First-principles data

With r2SCANh, we obtain for O<sub>4</sub>SiSn [Cmmm, orthorhombic] ((001)-plane biaxial strain: -1%) a calculated bandgap of 4.00 eV.
With LAK, we obtain for TiNiSi2 [P4/mmm] a calculated bandgap of 0.00 eV.
Calculations on hexagonal La2O3 [P-3m1] with PBE+D3(BJ) yield a calculated bandgap of 3.87 eV. As measured, it has a band gap of 5.4 eV (single crystal, optical absorption edge).
Calculations on Cd<sub>2</sub>MgTe<sub>3</sub> [P3m1, trigonal] ((0001)-plane biaxial strain: +2%) with GW (G0W0@LDA) yield a calculated bandgap of 1.60 eV.